formula; space group; case; measured; method; remark; result
Fe3WO6; R-3; -; -; r2SCAN+U; -; volume per atom 11.4 Å3/atom
YCrCoSi2; P4/nmm; -; -; r2SCAN; -; volume per atom 15.6 Å3/atom
ZnAl2SnO6; Pc; -; -; r2SCAN+rVV10; -; volume per atom 10.2 Å3/atom
Ni6MoO8; Fm-3m; -; -; r2SCAN+U; -; ΔE_f -1.29 eV/atom
BiOsO4; Cmcm; -; -; HSE06; -; calculated bandgap 1.95 eV
BaFe2O3; I4_1/amd; -; -; HSE06; -; magnetization M 0.00 Bohr magnetons per atom
Sr4ZnO5; P2_1; -; -; r2SCAN; -; calculated smallest direct gap 2.86 eV
RbMnP; P4/nmm; -; -; HSE06; -; calculated smallest direct gap 1.94 eV
MgRu2Se5; Pca2_1; -; -; r2SCAN+rVV10; -; volume per atom 18.9 Å3/atom
BaMgZnP2; Pnma; -; -; r2SCAN; -; "density ρ 4.25 g cm⁻³; energy above the convex hull of competing phases 40 meV/atom; crystal binding energy relative to isolated atoms 3.35 eV/atom"
ScAs3Se6; R3; -; -; r2SCAN+rVV10; -; ΔE_f -0.52 eV/atom
Y2Pt2Te5; P4_2/m; -; -; r2SCAN+rVV10; -; ΔE_f -0.88 eV/atom
MgB10H8(22-1) surface; C2/c; -; -; r2SCAN; may be polar; surface energy 0.54 J/m2
Ga2TiO4Se; P1; -; -; r2SCAN+U+rVV10; -; energy above the convex hull of competing phases 63 meV/atom
FeS; P2/c; -; FeS (P-62c): bulk modulus 73 GPa (300 K, compression data); r2SCAN; -; bulk elastic modulus 25 GPa
Cu2Al2O5; P2/c; -; -; r2SCAN; -; ΔE_f -2.14 eV/atom
Na15CaIn4O9F11; Pm; -; -; r2SCAN; -; density ρ 4.03 g cm⁻³
LaMg2MnGaP4; Cm; -; -; r2SCAN+rVV10; -; ΔE_f -0.82 eV/atom
SnS6; P-1; -; -; r2SCAN+rVV10; -; ΔE_f -0.20 eV/atom
CsClO4; P4/nmm; -; CsClO4 (Pnma): bulk modulus 15 GPa; r2SCAN; -; bulk elastic modulus 17 GPa
FeVO3; R-3; -; -; r2SCAN+U; -; ΔE_f -2.12 eV/atom
WTeSe; Cm; -; -; HSE06; -; calculated bandgap 1.41 eV
Al2Sn3N4; P3m1; -; -; r2SCAN+rVV10; -; "density ρ 5.92 g cm⁻³; energy above the convex hull of competing phases 103 meV/atom; crystal binding energy relative to isolated atoms 4.77 eV/atom; density of states at the Fermi energy 0.10 per eV per atom"
PdB3; C2/m; -; -; r2SCAN; -; calculated bandgap 0.00 eV
corundum-type Cr2O3; -; -; Cr2O3 (corundum, R-3c): smallest direct gap 3.2 eV (film, 300 K, UV-Vis-IR absorption); PBEsol; -; calculated smallest direct gap 1.43 eV
CuMgNiCoSe4; P6_3/mmc; -; -; r2SCAN+rVV10; -; volume per atom 18.9 Å3/atom
SrSb2Te4; C2/m; -; -; r2SCAN; -; ΔE_f -0.62 eV/atom
Al2SiO5(001) surface; C2/m; -; -; r2SCAN; -; surface energy 0.32 J/m2
Au3AsSe4; I-42m; (101) surface; -; r2SCAN+D4; -; surface energy 0.08 J/m2
BiSe2; C2/m; -; -; G0W0 from r2SCAN (with r2SCAN's spin-orbit coupling added); -; "calculated G0W0+SOC direct band gap 1.14 eV; calculated difference between the direct and fundamental band gaps (G0W0+SOC) 0.02 eV"
GaTi3N4; P3m1; -; -; r2SCAN; -; volume per atom 10.2 Å3/atom
CuBe4Zn3P5; Imm2; -; -; r2SCAN; -; "modulus of rigidity (G) 53 GPa; elastic modulus 133 GPa"